First-principles data

Crystal  Space group  Functional  Result  experiment
orthorhombic palladium disulfide  -  rVV10  average volume per atom 19.8 Å³ per atom  volume = 18.99 Å³/atom (diffraction)
InNaSe2  R-3m  r²SCANh  average volume per atom 23.9 Å³ per atom  volume = 23.79 Å³/atom (diffraction)
TiRu2Si  Fm-3m  r²SCAN-L  formation enthalpy -0.85 eV per atom  -
CdI2-type cobalt bromide  -  PBE0  high-frequency relative permittivity 3.44  -